First-principles data

crystal & symmetry & system & theory & remark & result & measured \\
\hline
Y2Ni3MnGe4 & P-4m2 & -2.4% biaxial strain in the (001) plane & DFT-LDA & - & DOS near E_F (about ±0.2 eV) 0.589 states/eV per atom; highest spin magnetic moment among all atomic sites 2.365 μB & - \\
Cd2Zn6SeSTe6 & Cm & - & Stillinger-Weber (force field) & - & average volume per atom 27.8 Å³ per atom & - \\
orthorhombic potassium aluminate & - & -1.6% biaxial strain in the (001) plane & DFT-LDA & - & E_strain 2.283 meV/atom; average in-plane stress (tensile positive) -1.758 GPa & - \\
Na2MnF6 & P-31m & - & vdW-DF-C09 & - & calculated bandgap energy 2.19 eV & - \\
Ga7P2As4Sb & R3m & - & GGA-PBEsol & - & average volume per atom 22.7 Å³ per atom & - \\
Zr2TaTe6 & C2/m & - & r²SCAN+D3(BJ) & - & smallest first-neighbour distance of zirconium 2.883 Å; longest Zr–X distance (X = first-shell neighbor) 2.896 Å & - \\
TiIr2B4 & Immm & - & GGA-PBEsol & - & E_f -0.54 eV atom⁻¹ & - \\
LuAg5 & C2/m & - & SevenNet-0 (machine-learned potential) & - & average volume per atom 19.3 Å³ per atom & - \\
manganese carbodiimide & R-3m & - & PBEsol+SOC & - & highest spin magnetic moment among all atomic sites 4.295 μB; maximum magnitude of the site-projected orbital moment 0.001 μB & - \\
MnPdPt2Ni2 & P2/m & - & GGA-PBEsol & - & mean distance d_avg of the 12 nearest atoms from the Pd site 2.656 Å & - \\
alpha-tetrafluoromethane & C2/c & at 4 GPa & r²SCAN+D3(BJ) & - & average volume per atom 10.1 Å³ per atom & CF4 (C2/c) at ambient pressure: volume 13.32 Å³/atom (diffraction) \\
Co3AuN & P-4m2 & - & vdW-DF-C09 & not the ground state & magnetic moment per atom 0.00 Bohr magnetons per atom & - \\